Calculations on monoclinic AlGa2InO6 (#8) (uniaxial strain ∥ [010]: +3%, transverse dimensions constant) with HSE06@PBE yield a calculated smallest direct gap of 3.834 eV.

With PBE, we obtain for tetragonal HgMgS2 (#115) a calculated smallest direct gap of 1.073 eV.

With LDA+SOC, we obtain for hexagonal AgCaAs (#189) ((0001) in-plane biaxial strain of +0.8%) (remark: doubtful: the gap is so narrow that the bands may be crossed or inverted) a calculated smallest direct gap of 0.130 eV.

Calculations on InAlN2 (P3m1) with PBEsol yield a calculated smallest direct gap of 0.649 eV. When Al0.5In0.5N (alloy, wurtzite, P63mc) is measured, the optical gap is 2.56 eV (film, sputtered on sapphire, degenerate n-type 10^20-10^21 cm-3, Burstein-Moss shifted).

Calculations on rhombohedral Li7NaO4 (#166) with PBE0@PBE yield a calculated smallest direct gap of 4.646 eV.

With PBE+D3+SOC, we obtain for trigonal Mg2PI (#156) (at the lattice parameters of Mg2PBr) a calculated smallest direct gap of 2.812 eV.

With vdW-DF-C09, we obtain for orthorhombic AlB3N4 (#25) (pressure: 1.5 GPa) a calculated smallest direct gap of 2.670 eV.

With HSE06@PBE, we obtain for trigonal Zn2MgO3 (#156) ((10-10) in-plane biaxial strain of +1.5%) a calculated smallest direct gap of 2.895 eV. In the lab, Zn2MgO3 (alloy, P63mc) shows a band gap of 3.99 eV (film, optical transmission).

With GW (G0W0@PBE), we obtain for MgO (magnesium monoxide) (-0.8% axial strain in the [111] direction) a calculated smallest direct gap of 7.662 eV. Experimentally, unstrained MgO (rock-salt, Fm-3m) has a band gap of 7.8 eV (approximate).

Calculations on hexagonal boron nitride (pressure: 4.5 GPa) with HSE06@PBE yield a calculated smallest direct gap of 4.457 eV. As measured, BN (hexagonal layered, P63/mmc) has a smallest direct gap of 6.36 eV (film, 300 K, photocurrent excitation spectroscopy).

With vdW-DF2, we obtain for BeO (F-43m) a calculated smallest direct gap of 7.504 eV. As measured, BeO (P63mc) has a band gap of 10.6 eV.

Calculations on Al2TeSe (P63mc) with HSE06@PBE yield a calculated smallest direct gap of 2.015 eV.

Calculations on Pb2SeTe (P4/mmm) with r2SCAN yield a calculated smallest direct gap of 0.235 eV. Experiment gives PbSe0.5Te0.5 (alloy, Fm-3m) a band gap of 0.3 eV (300 K, optical gap).

With PBE0@PBE, we obtain for hexagonal GeSb4Te7 (P-3m1) (remark: doubtful: the step to a band edge, which was taken from another method's bands, may not hold here) a calculated smallest direct gap of 0.725 eV.

With HSE06@PBE, we obtain for tetragonal GaPSe4 (#82) (-3.6% (001) biaxial strain, out-of-plane dimension fixed) a calculated smallest direct gap of 2.730 eV.

With HSE06, we obtain for trigonal HgCdTe2 (#156) (pressure: 2 GPa) a calculated smallest direct gap of 0.579 eV.

With r2SCAN, we obtain for alpha-quartz SiO2 (P3221) a calculated smallest direct gap of 6.876 eV. In the lab, SiO2 (P42/mnm) shows an optical gap of 8.75 eV (single crystal, 290 K, optical absorption threshold).

With HSE06@PBE, we obtain for monoclinic Ca4CSI2 (#12) a calculated smallest direct gap of 1.789 eV.

Calculations on trigonal MgGe3Zn2O6 (#156) with HSE06 yield a calculated smallest direct gap of 1.827 eV.

Calculations on tetragonal LiZnPS4 (lithium zinc thiophosphate) (#82) ((001) in-plane biaxial strain of -1.5%) with PBE0@PBE yield a calculated smallest direct gap of 4.919 eV.

Calculations on tetragonal Cs2IBr (#123) with GW (G0W0@PBE) yield a calculated smallest direct gap of 5.842 eV.

With LDA, we obtain for 4H-carborundum (#186) ((0001) in-plane biaxial strain of +0.75%) a calculated smallest direct gap of 3.335 eV. When unstrained SiC (cubic, F-43m) is measured, the smallest direct gap is 6.0 eV (300 K).

With WC, we obtain for trigonal InPO4 (indium orthophosphate) (#152) a calculated smallest direct gap of 3.244 eV.

With PBE+D3(BJ), we obtain for In8Te3Se3S2 (P3m1) (+3% shear strain between [1-100] and [0001]) (remark: doubtful: the gap is so narrow that the bands may be crossed or inverted) a calculated smallest direct gap of 0.079 eV.

Calculations on orthorhombic Sn2GeSiO8 (#35) with LDA yield a calculated smallest direct gap of 1.232 eV.

With PBEsol, we obtain for yavapaiite-type BaGeP2O8 (#12) a calculated smallest direct gap of 4.503 eV.

With PBE, we obtain for NaNbO3 (R3m) a calculated smallest direct gap of 3.428 eV. Measurements on NaNbO3 (Pbcm) find a smallest direct gap of 4.45 eV (295 K, spectroscopic ellipsometry).

With HSE06@PBE, we obtain for hexagonal In2SeS (#187) a calculated smallest direct gap of 1.091 eV.

Calculations on orthorhombic Ti2LaKO6 (#38) with PBE yield a calculated smallest direct gap of 2.489 eV.

Calculations on antifluorite diberyllium carbide (-0.75% axial strain in the [111] direction) with PBE yield a calculated smallest direct gap of 4.054 eV.

With PW91, we obtain for hexagonal MoSSe (#187) (-2.4% (0001) biaxial strain, out-of-plane dimension fixed) a calculated smallest direct gap of 1.223 eV.

Calculations on hexagonal CdS (cadmium monosulfide) (#186) with PBEsol yield a calculated smallest direct gap of 1.026 eV. Experimentally, CdS (sphalerite, F-43m) has a band gap of 2.42 eV (298 K).